compound & symmetry & system & lab value & method & remark & result \\
\hline
CSi$_3$ & #156 & - & - & TPSS & - & near-Fermi-level density of states (DOS, window half-width ≈ 0.2 eV) 0.209 states/eV per atom; mean Fermi velocity ⟨v$_F$⟩ 5.210 10⁵ m/s \\
strontium cobalt oxide Sr$_2$Co$_2$O$_5$ & #123 & - & SrCoO2.5 (Ima2): ordered moment = 3.12 μB (for Co, give or take 0.13, the larger of two, on the octahedral site, at 10 K, by neutron diffraction, on a powder) & LAK & - & near-Fermi-level density of states (DOS, window half-width ≈ 0.2 eV) 0.439 states/eV per atom; spin polarization ratio near the Fermi energy -80.02 %; maximum site-projected spin moment 2.828 μB \\
lead iron cobalt oxide Pb$_2$FeCoO$_6$ & #225 & - & - & DFT-PBE & - & near-Fermi-level density of states (DOS, window half-width ≈ 0.2 eV) 0.586 states/eV per atom; spin polarization ratio near the Fermi energy -9.51 %; maximum site-projected spin moment 2.590 μB \\
V6SnSb & Pm-3 & - & - & DFT-PBE & - & near-Fermi-level density of states (DOS, window half-width ≈ 0.2 eV) 0.966 states/eV per atom; G$_{Hill}$ 60.78 GPa; E$_{Hill}$ 162.8 GPa; single-crystal elastic constant C11 294.4 GPa; single-crystal elastic constant C12 106.0 GPa; single-crystal elastic constant C44 44.99 GPa \\
Y2AuCuSb4 & P-4m2 & +2% biaxial strain in the (001) plane & - & DFT-PBEsol & - & near-Fermi-level density of states (DOS, window half-width ≈ 0.2 eV) 0.319 states/eV per atom; energy difference ΔE with respect to the unstrained lattice 5.620 meV atom⁻¹; average in-plane normal stress (+ tensile, − compressive) 2.061 GPa \\
TaNbP2 & Pmc21 & - & - & revPBE & - & near-Fermi-level density of states (DOS, window half-width ≈ 0.2 eV) 0.418 states/eV per atom \\
B2 NiAl & - & -1% uniaxial strain along [110] & - & r²SCAN+rVV10 & - & near-Fermi-level density of states (DOS, window half-width ≈ 0.2 eV) 0.412 states/eV per atom; mean Fermi velocity ⟨v$_F$⟩ 7.087 10⁵ m/s \\
tetragonal WSi2 & I4/mmm & -1.2% biaxial strain in the (001) plane & - & DFT (LDA) & - & near-Fermi-level density of states (DOS, window half-width ≈ 0.2 eV) 0.085 states/eV per atom; energy difference ΔE with respect to the unstrained lattice 7.105 meV atom⁻¹; average in-plane normal stress (+ tensile, − compressive) -6.902 GPa \\
alpha-Ta$_2$C & #164 & at 5 GPa & - & DFT (LDA) & - & near-Fermi-level density of states (DOS, window half-width ≈ 0.2 eV) 0.240 states/eV per atom \\
intermetallic CoCuAl & #74 & at 4 GPa & - & DFT-PBEsol & - & near-Fermi-level density of states (DOS, window half-width ≈ 0.2 eV) 0.596 states/eV per atom; spin polarization ratio near the Fermi energy -29.37 %; maximum site-projected spin moment 0.989 μB \\
intermetallic Ta$_4$Al$_3$Ru & #229 & - & - & optB86b-vdW & - & near-Fermi-level density of states (DOS, window half-width ≈ 0.2 eV) 0.950 states/eV per atom \\
ScTe$_2$Sb$_3$Se & #160 & - & - & DFT (LDA) & doubtful & near-Fermi-level density of states (DOS, window half-width ≈ 0.2 eV) 0.165 states/eV per atom \\
lanthanum aluminum carbide La$_3$AlC & #221 & +1.2% shear strain between [110] and [001] & - & DFT-PBEsol & - & near-Fermi-level density of states (DOS, window half-width ≈ 0.2 eV) 0.792 states/eV per atom; energy difference ΔE with respect to the unstrained lattice 0.402 meV atom⁻¹; τ$_{shear}$ 0.405 GPa \\
Au$_2$GeP$_2$ & #63 & on the lattice of Au2PbP2 & - & DFT-r2SCAN & doubtful & near-Fermi-level density of states (DOS, window half-width ≈ 0.2 eV) 0.293 states/eV per atom \\
tin arsenide Sn$_3$As$_2$ & #224 & on the lattice of Zn3As2 & - & DFT-PBEsol & - & near-Fermi-level density of states (DOS, window half-width ≈ 0.2 eV) 0.306 states/eV per atom \\
intermetallic PtNi & #129 & on the lattice of RuNi & unstrained Ni0.5Pt0.5 (alloy, Fm-3m): ordered moment = 0.28 μB (for Ni, magnetic diffuse neutron scattering) & DFT-r2SCAN & - & near-Fermi-level density of states (DOS, window half-width ≈ 0.2 eV) 0.932 states/eV per atom; mean Fermi velocity ⟨v$_F$⟩ 3.771 10⁵ m/s; spin polarization ratio near the Fermi energy -53.72 %; maximum site-projected spin moment 0.804 μB \\
copper sulfide CuS$_2$ & #58 & - & - & PBE+D3(BJ) & - & near-Fermi-level density of states (DOS, window half-width ≈ 0.2 eV) 0.422 states/eV per atom \\
tantalum vanadium selenide TaVSe$_5$ & #107 & - & - & DFT-PBEsol & - & near-Fermi-level density of states (DOS, window half-width ≈ 0.2 eV) 0.668 states/eV per atom \\
ZrTi$_2$TaVN$_5$ & #44 & -1.5% uniaxial strain along [001] & - & DFT-r2SCAN & - & near-Fermi-level density of states (DOS, window half-width ≈ 0.2 eV) 0.442 states/eV per atom; spin polarization ratio near the Fermi energy 14.27 %; maximum site-projected spin moment 1.813 μB \\
hcp Re & #194 & - & - & DFT-PBE & - & near-Fermi-level density of states (DOS, window half-width ≈ 0.2 eV) 0.870 states/eV per atom; mean Fermi velocity ⟨v$_F$⟩ 5.378 10⁵ m/s \\
SnGeSi & #44 & +1.6% biaxial strain in the (100) plane, other dimensions held & - & DFT-PBE & - & near-Fermi-level density of states (DOS, window half-width ≈ 0.2 eV) 0.094 states/eV per atom; energy difference ΔE with respect to the unstrained lattice 5.495 meV atom⁻¹; average in-plane normal stress (+ tensile, − compressive) 1.985 GPa \\
ordered PtGe$_{0.5}$Si$_{0.5}$ & #31 & - & - & RPBE & - & near-Fermi-level density of states (DOS, window half-width ≈ 0.2 eV) 0.258 states/eV per atom \\
YNi$_2$B$_2$C & #139 & - & - & revPBE & - & near-Fermi-level density of states (DOS, window half-width ≈ 0.2 eV) 0.475 states/eV per atom \\
intermetallic Ag$_3$Al$_5$ & #38 & +0.75% uniaxial strain along [001] & - & DFT-PBEsol & - & near-Fermi-level density of states (DOS, window half-width ≈ 0.2 eV) 0.342 states/eV per atom; σ (uniaxial, tension positive) 0.525 GPa \\